Calculated properties

When a Sb_Bi center (site 2 of 2) in GeBi₂Te₄ (R3m) (sublattice concentration 1/8) is calculated with rSCAN (remark: doubtful: it includes the strain energy of another functional's geometry), the substitutional energy is 0.32 eV. When a neutral Ge vacancy (site 1 of 5) in SiGe (Cm) (30-atom cell, Ge-rich) is calculated with DFT (r2SCAN) (remark: doubtful: it includes the strain energy of another functional's geometry), the E_form is 3.42 eV. We ran DFT-PBE on the (001) facet of zabuyelite (Li₂CO₃) (film thickness 5.8 Å) and found that its calculated band gap is 4.93 eV. When bulk Li2CO3 (C2/c) is measured, the optical gap is 7.5 eV (roughly, between 7.1 and 7.6 eV by the onset's assumed shape, at 295 K, by reflection electron energy loss spectroscopy). When HPbOCl (C2/m) is calculated with PBE0@PBE, the calculated band gap is 4.46 eV.